DFT results

[PBE] ZrSn2N4 [Pm, No. 6]: mean distance between the tin site and the 4 closest atoms = 2.071 angstrom
[PET-MAD-S 1.6 (machine-learned potential)] Ga4Al2P5As [Cm, No. 8], under biaxial strain of -1% in the (001) plane: elastic strain energy = 2.114 meV atom⁻¹, direction-averaged in-plane stress σip (positive for tension) = -1.600 GPa
[PBEsol] shandite Ni3Sn2S2, under biaxial strain of +2% in the (11-20) plane: volume per atom = 16.1 Å^3/atom [experimental value: unstrained Ni3Sn2S2 (R-3m): volume = 16.25 Å³/atom (diffraction)]
[PET-OMat-S (machine-learned potential)] NaP2BiSe6 [P21, No. 4]: Hill shear modulus = 8.76 GPa, Young's modulus (Voigt–Reuss–Hill average) = 22.35 GPa, Poisson's ratio from the Hill-averaged bulk and shear moduli = 0.276, longitudinal sound velocity vl (polycrystalline) = 2.445 km s⁻¹, polycrystalline shear wave velocity = 1.360 km s⁻¹, Debye temperature from elastic constants = 150.4 K
[PBEsol] Ru2Ga3 [P63/mmc, No. 194]: enthalpy of formation = -0.04 eV per atom
[MACE-MPA-0 (machine-learned potential)] Mn2CoO3 [Immm, No. 71], under biaxial strain of -2.4% in the (001) plane: volume per atom = 10.9 Å^3/atom
[r2SCAN] delta-YH2 [Fm-3m, No. 225]: near-Fermi-level density of states (DOS, window half-width ≈ 0.2 eV) = 0.214 states/eV per atom, mean Fermi speed = 6.754 10⁵ m/s
[LDA] InAlZnO4 [R3m, No. 160], under biaxial strain of +1% in the (0001) plane: effective mass of electrons = 0.24 m_e
[PBE] Mg6As2BiSb [Ama2, No. 40]: volume per atom = 27.5 Å^3/atom
[LDA] BP [P-6m2, No. 187]: Hill shear modulus = 48.68 GPa, Young's modulus (Voigt–Reuss–Hill average) = 120.0 GPa, elastic constant C11 = 427.7 GPa, elastic constant C12 = 128.3 GPa, elastic constant C13 = -0.10 GPa [experimental value: BP (F-43m): shear modulus = 157 GPa (polycrystal, derived from nanoindentation modulus and X-ray bulk modulus), Young's modulus = 362 GPa (polycrystal, nanoindentation)]
[PET-OMat-S (machine-learned potential)] Ge3Pb2C3 [P3m1, No. 156]: volume per atom = 17.9 Å^3/atom
[PBEsol] Cd2BeS3 [P3m1, No. 156]: volume per atom = 21.1 Å^3/atom
[rev-vdW-DF2] h-BN [P63/mmc, No. 194], under biaxial strain of -2% in the (0001) plane: elastic strain energy = 25.78 meV atom⁻¹, direction-averaged in-plane stress σip (positive for tension) = -23.94 GPa
[vdW-DF] TaNbMo2Al12 [Pmmm] (remark: doubtful: it includes the strain energy of another functional's geometry): enthalpy of formation = -0.29 eV per atom
[PET-MAD-S 1.6 (machine-learned potential)] α-Sn, +1.5% uniaxial strain parallel to [111]: elastic strain energy = 1.580 meV atom⁻¹, stress along the uniaxial loading direction (positive for tension) = 0.940 GPa
[BLYP] W2MoN3 [Amm2, No. 38], under biaxial strain of +3% in the (010) plane: near-Fermi-level density of states (DOS, window half-width ≈ 0.2 eV) = 0.635 states/eV per atom, elastic strain energy = 38.23 meV atom⁻¹, direction-averaged in-plane stress σip (positive for tension) = 17.69 GPa
[r2SCAN] ordered Sc0.5Al0.5N [P-6m2, No. 187], at the lattice parameters of InAlN2: directionally averaged hole effective mass (harmonic mean) = 0.349 m_e
[PBE] Cd3MgSn2O8 [Pm] (remark: doubtful): directionally averaged hole effective mass (harmonic mean) = 2.660 m_e
[PBEsol] Cs3AlO3 [P21/c, No. 14]: lattice constant a = 7.798 angstrom, unit-cell parameter b = 12.83 angstrom, cell length c = 7.085 angstrom, density ρ = 4.855 g/cm³, avg. NN distance rNN = 2.243 angstrom, cell angle beta (conventional cell) = 113.9 deg
[PBE] Hg2AsBr [R3m]: near-Fermi-level density of states (DOS, window half-width ≈ 0.2 eV) = 0.145 states/eV per atom
[PBEsol] Ag2CuAl [P3m1, No. 156], -1.6% uniaxial strain parallel to [11-20]: avg. transverse strain εT = 0.501 %
[WC] Pb2TiHfO6 [P4/mmm]: enthalpy of formation = -2.57 eV per atom
[PET-OMat-S (machine-learned potential)] Sc2InYN4 [P2/m, No. 10]: enthalpy of formation = -1.33 eV per atom
[PBEsol] Ag2Ge2O3 [R-3m, No. 166], P = 3 GPa: volume per atom = 13.8 Å^3/atom
[PBEsol] gamma-LiAlO2, under biaxial strain of +1.6% in the (001) plane: static dielectric constant ε0 = 6.2
[r2SCAN] ErNbC2 [R-3m]: magnetization M = 0.74 Bohr magnetons per atom
[r2SCAN+D3(BJ)-ATM] ordered Sn0.5Si0.5O2 [F-43m, No. 216] (remark: doubtful): directionally averaged hole effective mass (harmonic mean) = 2.582 m_e
[PBE] NaCaAsO4 [Pnma], +4.5% biaxial strain in the (001) plane: longest O bond length in the first coordination shell = 1.735 angstrom, out-of-plane strain normal to (001) = -3.050 %
[PBE] chalcopyrite AgInTe2: volume per atom = 35.0 Å^3/atom [experimental value: volume = 33.02 Å³/atom (diffraction)]
[PBEsol] InAl7N8 [Cm]: enthalpy of formation = -1.30 eV per atom
[PBEsol] La3Pt3As4 [I-43d, No. 220]: enthalpy of formation = -1.04 eV per atom
[SevenNet-0 (machine-learned potential)] CaCdZn6S8 [P-42m]: Hill shear modulus = 20.87 GPa, Young's modulus (Voigt–Reuss–Hill average) = 56.36 GPa, elastic constant C11 = 81.97 GPa, elastic constant C12 = 53.57 GPa, elastic constant C13 = 53.24 GPa, elastic constant C33 = 81.05 GPa